{"formula": "TaNb₃P₄", "sg": "Cc", "case": "Cc atomic arrangement with 50% mixed pairs", "xc": "DFT (PBEsol)", "formation energy from the elements [eV atom⁻¹]": -1.09}
{"formula": "B2 MgRh", "xc": "vdW-DF-C09", "formation energy from the elements [eV atom⁻¹]": -0.41}
{"formula": "K₃LaI₆", "sg": "Fm-3m", "xc": "vdW-DF-cx", "formation energy from the elements [eV atom⁻¹]": -1.77}
{"formula": "In₂SeS", "sg": "R3m", "xc": "PET-OMAD-S+D3(BJ) (machine-learned potential)", "formation energy from the elements [eV atom⁻¹]": -0.50}
{"formula": "GeSi₅", "sg": "I-4m2", "xc": "PET-MAD-S 1.6 (machine-learned potential)", "formation energy from the elements [eV atom⁻¹]": 0.00}
{"formula": "Zr₆AlSiC₄", "sg": "P-6m2", "xc": "DFT (PBE)", "remark": "doubtful: it includes the strain energy of another functional's geometry", "formation energy from the elements [eV atom⁻¹]": -0.85}
{"formula": "Pb₂SSe", "sg": "Amm2", "xc": "r2SCAN meta-GGA", "remark": "doubtful: it includes the strain energy of another functional's geometry", "formation energy from the elements [eV atom⁻¹]": -0.64}
{"formula": "SnGe₃Si₈", "sg": "P3m1", "xc": "DFT (PBEsol)", "formation energy from the elements [eV atom⁻¹]": 0.07}
{"formula": "CuBiBr₂I₂", "sg": "P2/m", "xc": "PBE+D3(BJ)", "formation energy from the elements [eV atom⁻¹]": -0.64}
{"formula": "HfZrNb₂O₈", "sg": "Amm2", "xc": "SCAN", "remark": "doubtful: it includes the strain energy of another functional's geometry", "formation energy from the elements [eV atom⁻¹]": -3.15}
{"formula": "NaCuBr₂", "sg": "R-3m", "xc": "DFT (PBEsol)", "formation energy from the elements [eV atom⁻¹]": -0.90}
{"formula": "SnZnTiTe₄", "sg": "R3m", "xc": "vdW-DF-C09", "remark": "doubtful: it includes the strain energy of another functional's geometry", "formation energy from the elements [eV atom⁻¹]": -0.33}
{"formula": "MoRu", "sg": "R-3m", "xc": "vdW-DF-cx", "formation energy from the elements [eV atom⁻¹]": 0.13}
{"formula": "double perovskite Sr₂CrMoO₆", "sg": "Fm-3m", "xc": "DFT (PBEsol)", "formation energy from the elements [eV atom⁻¹]": -2.57}
{"formula": "Ta₅NbN₃", "sg": "Cm", "xc": "PET-MAD-S 1.6 (machine-learned potential)", "formation energy from the elements [eV atom⁻¹]": -1.05}
{"formula": "Cs₂Se", "sg": "P2₁/c", "xc": "revPBE+D3(BJ)", "remark": "doubtful: it includes the strain energy of another functional's geometry", "formation energy from the elements [eV atom⁻¹]": -1.08}
{"formula": "Sc₂GaAlO₆", "sg": "P-6m2", "xc": "SevenNet-0 (machine-learned potential)", "formation energy from the elements [eV atom⁻¹]": -3.02}
{"formula": "HfTiO4", "sg": "P21/m", "lab value": "HfTiO4 (orthorhombic alpha-PbO2 type, disordered, Pbcn): formation enthalpy = -2034 kJ/mol, or -3.513 eV/atom (powder, 298 K, oxide-melt solution calorimetry with tabulated oxide enthalpies)", "xc": "MACE-MPA-0 (machine-learned potential)", "formation energy from the elements [eV atom⁻¹]": -3.40}
{"formula": "Bi2ScTiO6", "sg": "I4/m", "xc": "DFT (PBE)", "formation energy from the elements [eV atom⁻¹]": -2.13}
{"formula": "NaCl-type SnS", "lab value": "SnS (Pnma): formation enthalpy = -100 kJ/mol (298 K)", "xc": "DFT (PBE)", "formation energy from the elements [eV atom⁻¹]": -0.40}
{"formula": "TaV4Si3", "sg": "I4/mcm", "xc": "PET-OMAD-S (machine-learned potential)", "formation energy from the elements [eV atom⁻¹]": -0.55}
{"formula": "Al₄PN₂Sb", "sg": "Pmm2", "xc": "DFT (PBEsol)", "formation energy from the elements [eV atom⁻¹]": -0.55}
{"formula": "HfVSe₄", "sg": "P2/m", "xc": "r2SCAN meta-GGA", "remark": "doubtful: it includes the strain energy of another functional's geometry", "formation energy from the elements [eV atom⁻¹]": -1.14}
{"formula": "LuPb₂VO₆", "sg": "P4/mmm", "xc": "revTPSS", "remark": "doubtful: it includes the strain energy of another functional's geometry", "formation energy from the elements [eV atom⁻¹]": -2.01}